Calculated properties

Fe2 Mn1 Ni3 (P2/m) / PET-OMat-S (machine-learned potential) / atomic volume 11.4 Å^3/atom
monoclinic CuMnO2, shear strain of +3.6% between the [001] and [010] directions / PBEsol (remark: not the ground state) / net spin moment 1.00 μB per atom
SnGe2SiO8 (C2/m), +0.5% biaxial strain in the (001) plane / PBEsol / atomic volume 9.7 Å^3/atom
fluorite-type SnO2 / PBE / atomic volume 11.7 Å^3/atom; vs measured: SnO2 (P42/mnm): volume = 11.91 Å³/atom (diffraction)
cubic SrTiO3 (Pm-3m), at 4 GPa / LDA (remark: doubtful) / hole eff. mass (directional harmonic avg.) 1.143 m_0
Ge2Ga2O5 (P-3m1) / r2SCAN / computed smallest valence-to-conduction band gap at the same k-point 1.236 eV
Ba1 Ca1 O6 Ti2 (P4/mmm), ε_biax = +3% in the (001) plane / PET-MAD-S 1.6 (machine-learned potential) / E_strained − E_unstrained 22.92 meV/atom / mean in-plane stress σ_∥ (positive = tensile) 9.539 GPa
HfZr3O8 (P-42m) / HSE06@PBE / computed smallest valence-to-conduction band gap at the same k-point 6.232 eV
Hf1 N1 (P63/mmc), starting from the NiAs-type structure / PET-MAD-S 1.6 (machine-learned potential) / energy per atom referenced to the P63/mmc structure 352.5 meV/atom
Bi1 I3 (P-31m) / HSE06 / computed smallest valence-to-conduction band gap at the same k-point 2.744 eV; vs measured: Bi1 I3 (R-3): smallest direct gap = 1.96 eV (single crystal, spectroscopic ellipsometry)
NbVO5 (Cm), -2.4% biaxial strain in the (001) plane / PET-MAD-S 1.6 (machine-learned potential) / E_strained − E_unstrained 13.17 meV/atom / mean in-plane stress σ_∥ (positive = tensile) -6.296 GPa
Ti2N2O (Cmc21) / r2SCAN / lattice parameter a 10.06 Å / lattice parameter b 6.018 Å / cell length c 5.428 Å / ρ_calc 2.825 g/cm^3 / mean nearest-neighbor separation 1.851 Å / smallest first-neighbour distance of nitrogen 1.901 Å